{"formula": "rhombohedral CdPbPAs", "sg": "R3m", "xc": "r2SCAN meta-GGA", "remark": "without LO-TO splitting", "highest zone-center phonon frequency [cm-1]": 271}
{"formula": "trigonal CsYS2O8", "sg": "P-3m1", "xc": "SevenNet-0 (machine-learned potential)", "remark": "without LO-TO splitting", "highest zone-center phonon frequency [cm-1]": 1199}
{"formula": "tetragonal AgScGeS4", "sg": "I-4", "case": "same cell size and shape as AgAlGeS4", "xc": "DFT (PBEsol)", "remark": "without LO-TO splitting", "highest zone-center phonon frequency [cm-1]": 390}
{"formula": "orthorhombic MgHgBeS3", "sg": "Imm2", "case": "-4.5% biaxial strain in (001), no Poisson relaxation", "xc": "HSE06 hybrid DFT", "remark": "without LO-TO splitting", "highest zone-center phonon frequency [cm-1]": 596}
{"formula": "tetragonal Sc2AlN3", "sg": "I4/mmm", "case": "+0.75% axial strain in the [001] direction", "xc": "DFT (PBEsol)", "remark": "without LO-TO splitting", "highest zone-center phonon frequency [cm-1]": 698}
{"formula": "3R-CuGaO2", "observed": "highest zone-centre phonon 729 cm⁻¹ (rhombohedral delafossite, Raman spectroscopy)", "xc": "DFT (PBEsol)", "remark": "without LO-TO splitting", "highest zone-center phonon frequency [cm-1]": 712}
{"formula": "tetragonal Ba3Ca2Bi2O2", "sg": "P-4m2", "case": "same cell size and shape as Sr3Ca2Bi2O2", "xc": "MACE-MPA-0 (machine-learned potential)", "remark": "without LO-TO splitting", "highest zone-center phonon frequency [cm-1]": 366}
{"formula": "trigonal Cr2Fe", "sg": "P-3m1", "case": "at a pressure of 2.5 GPa", "xc": "r2SCAN meta-GGA", "remark": "doubtful; without LO-TO splitting", "highest zone-center phonon frequency [cm-1]": 294}
{"formula": "tetragonal Lu2PdAg", "sg": "P4/mmm", "xc": "DFT (PBEsol)", "remark": "without LO-TO splitting", "highest zone-center phonon frequency [cm-1]": 129}
{"formula": "orthorhombic Ag2CdPbS2Se2", "sg": "Fmm2", "case": "+3.6% [100]/[010] shear strain", "xc": "r2SCAN meta-GGA", "remark": "without LO-TO splitting", "highest zone-center phonon frequency [cm-1]": 267}
{"formula": "orthorhombic GaAl2P3", "sg": "C222", "xc": "r2SCAN meta-GGA", "remark": "without LO-TO splitting", "highest zone-center phonon frequency [cm-1]": 455}
{"formula": "monoclinic Cu2ZnSiSSe3", "sg": "Cm", "case": "+1.6% biaxial strain in (001), no Poisson relaxation", "xc": "DFT (PBEsol)", "remark": "without LO-TO splitting", "highest zone-center phonon frequency [cm-1]": 429}
{"formula": "wurtzite MgTe", "case": "+3% [11-20]/[0001] shear strain", "xc": "r2SCAN meta-GGA", "remark": "without LO-TO splitting", "highest zone-center phonon frequency [cm-1]": 266}
{"formula": "monoclinic AgSbS", "sg": "C2/m", "xc": "PET-OMat-S (machine-learned potential)", "remark": "without LO-TO splitting", "highest zone-center phonon frequency [cm-1]": 284}
{"formula": "orthorhombic TaNb2MoCo2", "sg": "Fmm2", "xc": "DFT (PBEsol)", "remark": "without LO-TO splitting", "highest zone-center phonon frequency [cm-1]": 341}
{"formula": "triclinic AsSBr", "sg": "P-1", "xc": "optB88-vdW", "remark": "without LO-TO splitting", "highest zone-center phonon frequency [cm-1]": 318}